Formula  Space group  Functional  Cell volume per atom [Å³ per atom]  experiment
GeMg₂O₈SiZn₂  Cm, monoclinic  rigid-ion Morse (force field)  10.9  -
CdI2-type Se₂Sn  -  PBE+D3(BJ)  25.5  volume = 25.64 Å³/atom (diffraction)
Cs3KP2O6F2  Pmn21  SevenNet-0 (machine-learned potential)  20.8  -
GeO₄Sn  P2₁/c, monoclinic  rigid-ion Morse (force field)  10.6  -
MoO₉W₂  Cmmm, orthorhombic  PBE  15.3  -
HgMgTe₃Zn  P3m1, trigonal  r²SCAN  32.6  -
GePb  F4̄3m, cubic  PBE  33.1  -
CrV₃  Fm3̄m, cubic  PBEsol  12.4  -
Ta2C  Fd-3m  PBE  14.0  Ta2C (P-3m1): volume = 13.77 Å³/atom (293 K, diffraction)
lacunar spinel GaMo₄S₈  F4̄3m, cubic  MACE-MPA-0 (machine-learned potential)  18.3  volume = 17.77 Å³/atom (diffraction)
Nb₂S₅Te₃W₂  Pm, monoclinic  PBE+D3(BJ)  20.9  -
Hf₃N₄  I4̄3d, cubic  PBE  15.6  -